Simulation summary

HSE gives Sr2As2O2Se3 (C2, no. 5) a theoretical band gap of 2.0 eV. r²SCAN predicts that KTaSe3 (P63mc) has a volume of 29 Å³/atom. r²SCAN+D3 predicts that ZrI2 (C2/m) has an energy of formation of -1.0 eV/atom. When ZrI2 (phase not stated) is measured, the formation enthalpy is -259 kJ/mol, or -0.895 eV/atom (298 K). r²SCAN+rVV10 predicts that Cs3Mo2Br9 (P-3m1, no. 164) has an energy of formation of -1.4 eV/atom. r²SCAN+U gives MnFeO2 (C2/m, no. 12) a theoretical least direct gap of 1.86 eV. r²SCAN gives CaRu2Si (R-3m, no. 166) a net moment of 0.0 μB/atom. r²SCAN+rVV10 predicts that PbCl2-type BaI2 has a density of 5.19 g/cm³, an energy above competing phases of -306 meV/atom and a cohesive energy of 3.81 eV/atom. As measured, BaI2 (Pnma) has a density of 5.15 g/cm³ (printed as specific gravity) and a cohesive energy of 237 kcal/mol. r²SCAN predicts that Ce2PtIn8 (P4/mmm, no. 123) has a volume of 25 Å³/atom. r²SCAN+rVV10 predicts that ZnGaSbTe (Pmm2, no. 25) has an energy of formation of -0.4 eV/atom. PBEsol+DMFT at 600 K, paramagnetic gives Na2MgFeO4 (P2/c, no. 13) (double counting: following, kelvin: 600) a gap of the paramagnet by DMFT of 1.0 eV, a paramagnet's largest lasting local moment along one axis by DMFT of 3.9 μB and a largest instantaneous local moment along one axis by DMFT of 4.00 μB. r²SCAN+rVV10 gives Tl2TiS3 (P2_1/m, no. 11) a net moment of 0.0 μB/atom. HSE gives NaLaTi2O6 (R32, no. 155) a volume of 11 Å³/atom. HSE gives RuSi4P4 (Cc, no. 9) a theoretical band gap of 1.7 eV. Measurements on RuSi4P4 (P1) find a band gap of 1.9 eV (powder, diffuse reflectance). r²SCAN+rVV10 predicts that FeAl2O4 (I41/amd) has a net moment of 0.0 μB/atom. r²SCAN+U gives AgMoO2F4 (P2/m, no. 10) a largest atomic moment of 0.35 μB, a magnetisation of 0.00 T and a lead of parallel spins over the best other order of -26 meV per magnetic atom. r²SCAN predicts that YPaW2N6 (Imm2, no. 44) has a net moment of 0.0 μB/atom. DD-r²SCANH with spin-orbit coupling gives BaHfF6 (R-3, no. 148) an excess of the least direct gap over the band gap by DD-r2SCANH of 0.00 eV. HSE gives Cs2ThF6 (Fm-3m, no. 225) a theoretical least direct gap of 8.46 eV. r²SCAN+U predicts that EuRhGeH (P4/nmm, no. 129) has an energy of the trivalent state above the divalent one of 0.57 eV per ion and a shrinkage in volume from the divalent to the trivalent state of 11.3 %. HSE predicts that half-Heusler ZrCoBi has a theoretical band gap of 1.3 eV. r²SCAN predicts that Sr2NiMnO6 (P-3m1) has a volume of 12 Å³/atom. HSE gives AlAcSnBr8 (I-4, no. 82) a theoretical least direct gap of 3.98 eV. r²SCAN+U gives AlV2O5 (Fdd2, no. 43) a volume of 11 Å³/atom. GGA-PBE gives Rb2HoIO6 (Fm-3m, no. 225) (remark: 4f levels left out) a theoretical band gap of 1.8 eV. PBEsol+DMFT at 600 K with a fixed double counting, paramagnetic gives YFe4B4 (P4_2/n, no. 86) (double counting: fixed, kelvin: 600) a paramagnet's gap by DMFT of 0.0 eV, a mass enhancement by DMFT of 1.6, an electronic heat capacity coefficient γ by DMFT, per formula unit of 53.2 mJ/(mol K²), a paramagnet's largest lasting local moment along one axis by DMFT of 0.5 μB and a largest instantaneous local moment along one axis by DMFT of 1.80 μB. r²SCAN predicts that Ti3Tc (Fm-3m, no. 225) has a net moment of 0.7 μB/atom. an optimally tuned hybrid (PBE-based) predicts that HfMoO4(SeO3) (P1, no. 1) has a tuned share of exact exchange at short range of 27.6 % and a spread of the Wannier function that it's tuned on of 1.26 Å². r²SCAN predicts that Ta5W2Re2Sn (R-3m) has an energy of formation of -0.2 eV/atom. r²SCAN+U predicts that FeV2SbO8 (Cmmm, no. 65) has a largest atomic moment of 3.99 μB, a magnetisation of 0.00 T and a lead of parallel spins over the best other order of -34.3 meV per magnetic atom. r²SCAN+rVV10 predicts that NaBaP (P-62m, no. 189) has a density of 3.77 g/cm³, an energy above competing phases of -75 meV/atom and a cohesive energy of 3.29 eV/atom. r²SCAN+rVV10 gives AlSCl (Iba2, no. 45) a density of 2.12 g/cm³, an energy above competing phases of 18 meV/atom and a cohesive energy of 4.22 eV/atom. In experiments on AlSCl (orthorhombic), the density is 1.87 g/cm³. HSE06, changed by as much as spin-orbit coupling changes PBE's gives half-Heusler ZrRhBi (gap: HSE06, wavelength: 589, thickness: 500) a theoretical band gap with spin-orbit coupling of 1.28 eV.